Within SevenNet-0 (machine-learned potential), lead tungsten fluoride (PbWF₆) (No. 148) is found to have a volume of 18.8 Å³ per atom. Within HSE12s+SOC, Ti4TaWAl6 (C2/m) is found to have a volume of 15.8 Å³ per atom. Within LDA, MgS (P42/mnm) is found to have a volume of 22.8 Å³ per atom. In experiments on MgS (Fm-3m), the volume is 17.61 Å³/atom (diffraction). Heusler TiCo₂Ge (+1% biaxial strain parallel to (110)) was studied in r²SCAN, where its volume equals 12.4 Å³ per atom. Within HSE06, intermetallic WCuPtNi (No. 119) is found to have a volume of 13.1 Å³ per atom. Within GGA-PBEsol, intermetallic Sc₄HfZrCo₆ (No. 139) is found to have a volume of 14.9 Å³ per atom. Within rigid-ion Morse (force field), gamma-Mg₂SiO₄ (+2% biaxial strain parallel to (110)) is found to have a volume of 9.9 Å³ per atom. When unstrained Mg2SiO4 (Fd-3m) is measured, the volume is 9.36 Å³/atom (diffraction). BCT-ZnO (under uniaxial strain of +1.6% in the [001] direction) was studied in r²SCAN, where its volume equals 12.4 Å³ per atom. Measurements on unstrained ZnO (P63mc) find a volume of 11.90 Å³/atom (298 K, diffraction). ZnAlAsO (No. 29) was studied in MACE-MPA-0+D3(BJ) (machine-learned potential), where its volume equals 16.3 Å³ per atom. Within vdW-DF3-opt2, orthorhombic CsPbBr₃ (under uniaxial strain of +1.6% in the [001] direction) is found to have a volume of 37.2 Å³ per atom. Experimentally, unstrained CsPbBr3 (Pnma) has a volume of 39.83 Å³/atom (diffraction). Within mBEEF, In₂Al₂P₃As (No. 160) (under uniaxial strain of +2% in the [0001] direction) is found to have a volume of 23.8 Å³ per atom. intermetallic MnCo (No. 51) (+1% biaxial strain parallel to (001)) was studied in r²SCAN, where its volume equals 10.2 Å³ per atom. Within SOGGA11, intermetallic Ta₃Cu₂ (No. 139) (at p = 4 GPa) is found to have a volume of 16.1 Å³ per atom. intermetallic TaNb₃Ni₂ (No. 42) was studied in r²SCAN, where its volume equals 15.5 Å³ per atom. intermetallic MgPtPd₂ (No. 123) (-1% biaxial strain parallel to (001)) was studied in HSE12s, where its volume equals 15.1 Å³ per atom. RhPtIrAl3 (P4mm) was studied in LDA, where its volume equals 13.4 Å³ per atom. K₂Ba₂AsP (No. 115) was studied in r2SCAN+D3(BJ), where its volume equals 37.6 Å³ per atom. Within HSE06, Ga₃AsSb₂ (No. 156) (at p = 8 GPa) is found to have a volume of 24.2 Å³ per atom. Ag2B2Se3S (P1) was studied in r²SCAN, where its volume equals 21.4 Å³ per atom. Within PET-MAD-S 1.6 (machine-learned potential), SnGe₇C₄ (No. 5) is found to have a volume of 15.7 Å³ per atom. Pd2InGa (P4/mmm) was studied in HISS, where its volume equals 15.8 Å³ per atom. Within LDA, Li2O (Fm-3m) (+1.6% uniaxial strain along [110]) is found to have a volume of 7.7 Å³ per atom. In experiments on unstrained Li2O (Fm-3m), the volume is 8.26 Å³/atom (diffraction). platinum sulfide (PtS₂) (No. 227) was studied in PET-OMAD-S (machine-learned potential), where its volume equals 20.5 Å³ per atom. When PtS2 (P-3m1) is measured, the volume is 18.26 Å³/atom (diffraction). Within r²SCAN, indium tantalum niobium oxide (In₂TaNbO₈) (No. 3) is found to have a volume of 12.1 Å³ per atom. Within PET-OMat-S (machine-learned potential), intermetallic Mn₄CoGa (No. 12) is found to have a volume of 11.8 Å³ per atom. molybdenum vanadium sulfide (MoV₂S₆) (No. 148) (under uniaxial strain of +2.4% in the [11-20] direction) was studied in r2SCAN+rVV10, where its volume equals 17.6 Å³ per atom. Within optB86b-vdW, intermetallic Mg₃Ti₄Al (No. 123) is found to have a volume of 17.8 Å³ per atom. Within HISS, CaLa3Pd2Zn4 (C2) is found to have a volume of 23.3 Å³ per atom. eta-AuSn₄ (No. 68) (under uniaxial strain of -1.5% in the [100] direction) was studied in MACE-MPA-0 (machine-learned potential), where its volume equals 26.1 Å³ per atom. Measurements on unstrained AuSn4 (Aea2) find a volume of 24.84 Å³/atom (diffraction). intermetallic HfZr₄Zn₃ (No. 123) was studied in r2SCAN-L (remark: doubtful: it relaxed to a cell whose proportions differ from the given one's by over 8%), where its volume equals 19.6 Å³ per atom. Cs₂BaCaZnSe₄ (No. 8) (+3% biaxial strain parallel to (010)) was studied in BEEF-vdW, where its volume equals 40.0 Å³ per atom. MgYPt2 (Fm-3m) was studied in SCAN+rVV10, where its volume equals 18.1 Å³ per atom.